Calculated properties

According to SevenNet-l3i5 (machine-learned potential), Sn4Au2NiPd in P-3m1 has a volume of 21 Å³/atom.
According to PBE+D3(BJ), beta-manganese dioxide in P4_2/mnm (remark: not the ground state; doubtful: the average over energy may be far from the value at the Fermi level itself, and can even change the other way) has a density of states within about 0.2 eV of the Fermi level of 0.117 states/eV per atom and a spin polarisation near the Fermi level of 64.84 %.
Measurements on InAs0.50Sb0.50 (alloy, zinc blende, F-43m) find a band gap of 0.11 eV (film, 5 K, magneto-infrared transmission). According to r2SCAN meta-GGA, In2AsSb in P3m1 (+2% biaxial strain in the (0001) plane) has a calculated band gap of 0.0 eV.
At the PET-MAD-S 1.6 (machine-learned potential) level, Cu3TaAs2I2 in Cmm2 (+1.5% biaxial strain in the (010) plane, other dimensions held) shows an energy relative to the unstrained cell of 2.756 meV/atom and a mean in-plane stress, positive in tension of 1.089 GPa.
At the mBJ level, SnZrPb2O6 in Pmm2 (-0.75% strain applied along the [100] axis) shows a mean electron effective mass of 0.39 m_e.
According to DFT (PBEsol), Rb2Ni3S4 in Fmmm (-1.5% uniaxial strain along [010]) has a volume of 21 Å³/atom.
According to SCAN, GaCsF4 in I-4m2 has a mean electron effective mass of 0.60 m_e.
At the DFT (PBE) level, a sheet of HfSSe shows a calculated smallest direct gap of 0.728 eV.
At the SevenNet-0+D3(BJ) (machine-learned potential) level, TiSiO4 (titanium orthosilicate) in I4_1md (remark: without LO-TO splitting) shows a highest zone-center phonon frequency of 893 cm-1.
Measurements on In3AlP4 (alloy, P63mc) find a band gap of 2.05 eV (nanostructure, 300 K, cathodoluminescence). According to HSE06@PBE, In3AlP4 in Cm (-1.6% uniaxial strain along [001]) has a calculated band gap of 1.8 eV.
When unstrained BaTiO3 (P4mm) is measured, the volume is 12.86 Å³/atom (diffraction). According to DFT (PBEsol), tetragonal barium titanate (-1% (001) biaxial strain) has a volume of 13 Å³/atom.
At the AM05 level, SnSi4Ge5 in R3m (-1.5% biaxial strain in the (10-10) plane) shows a density of states within about 0.2 eV of the Fermi level of 0.050 states/eV per atom.
At the r2SCAN meta-GGA level, HgZnS2 in Cm (+1.6% biaxial strain in the (001) plane) shows a volume of 23 Å³/atom.
As measured, unstrained BP (zinc blende, F-43m) has a highest zone-centre phonon of 794 cm⁻¹ (300 K, Raman scattering). At the GFN1-xTB (tight binding) level, BP in P-6m2 (+1% biaxial strain in the (0001) plane) (remark: without LO-TO splitting) shows a highest zone-center phonon frequency of 876 cm-1.
According to r2SCAN+D3(BJ), Al2PAs in R3m (-1% (0001) biaxial strain) has a volume of 21 Å³/atom.
In the lab, CsPbBr1.5Cl1.5 (alloy, Pnma) at ambient pressure shows a band gap of 2.72 eV. According to RPBE, Pb2Cs2Cl3Br3 in P4mm (external pressure of 2 GPa) has a calculated band gap of 2.0 eV.
At the MACE-MPA-0 (machine-learned potential) level, MoNb in R-3m shows a shear modulus (Hill average) of 72.69 GPa, a Young's modulus (Hill average) of 198.8 GPa, a highest zone-centre vibration of the computed cell of 249.9 cm⁻¹, an energy relative to the Cmmm order of -3.306 meV/atom, a Poisson's ratio (Hill average) of 0.368 and a longitudinal speed of sound in a polycrystal of 6.101 km/s.
At the DFT (PBE) level, Al3LuLa2O9 in P-3m1 shows a hole mass (harmonic mean over directions) of 0.863 m_e.
According to r2SCAN meta-GGA, W2CaSrO8 in I-4 (external pressure of 15 GPa) has a volume of 12 Å³/atom.
At the Tersoff (force field) level, SiGe in Cm shows a volume of 21 Å³/atom.
At the DFT (PBEsol) level, WTiCN in Cm (constrained to the TiNbCN lattice) shows a mean distance to the nearest neighbour of 2.116 Å and a mean distance from the W site to its 6 nearest neighbours of 2.175 Å.
At the DFT (PBE) level, beta-tridymite silica in P6_3/mmc (+0.75% [0001]/[1-100] shear strain) shows an energy relative to the unstrained cell of 0.132 meV/atom and a shear stress of 0.341 GPa.
According to PET-OMat-S (machine-learned potential), Mg2TeS in P-4m2 has a lowest optical phonon at the zone centre (negative if imaginary) of 88.15 cm⁻¹.
At the RPBE level, a sheet of WTe2 (tungsten ditelluride) shows an electron affinity of 3.3 eV.
According to EAM (force field), W3Ta in Ama2 (+2.25% strain along [001], no Poisson relaxation) has an energy relative to the unstrained cell of 10.23 meV/atom and a uniaxial stress, positive in tension of 8.454 GPa.
According to DFT (PBE), a sheet of NbSSe (-0.75% uniaxial strain in its plane, at right angles to a shortest lattice vector) has a mean distance to the nearest neighbour of 2.520 Å, a height between the outermost atoms of 3.237 Å, a shortest distance from Nb to its first shell of neighbours of 2.472 Å, a longest distance from Nb to its first shell of neighbours of 2.624 Å and a transverse strain in the plane of 0.281 %.
According to r2SCAN+rVV10, Ge2BiGaTe5 in P3m1 (+1% strain applied along the [1-100] axis) (remark: doubtful: the cells may differ in a second way, such as a distortion that only some of them made, so their differences needn't come from the stated change) has a density of states within about 0.2 eV of the Fermi level of 0.319 states/eV per atom and an energy relative to the unstrained cell of -1.871 meV/atom.
When CrN (NaCl type) is measured, the ordered moment is 2.4 μB (for Cr, low temperature, neutron diffraction). At the DFT (PBE) level, CrN in I4/mmm shows a density of states within about 0.4 eV of the Fermi level of 0.498 states/eV per atom and a largest spin moment on one atom of 2.381 μB.
According to DFT (PBE), Fe17SmEr in R3m has a formation energy of 0.0 eV/atom.
At the DFT (PBEsol) level, GaInSe2 in P4/mmm (+3% (001) biaxial strain) (remark: doubtful) shows an energy relative to the unstrained cell of 9.747 meV/atom.
According to DFT (PBE), MnVHf in Imma (-2% strain applied along the [001] axis) has a density of states within about 0.2 eV of the Fermi level of 0.700 states/eV per atom, an energy relative to the unstrained cell of 3.030 meV/atom and a uniaxial stress, positive in tension of -3.110 GPa.
At the DFT (PBE) level, NbZr2N3 in P-3m1 shows a volume of 12 Å³/atom.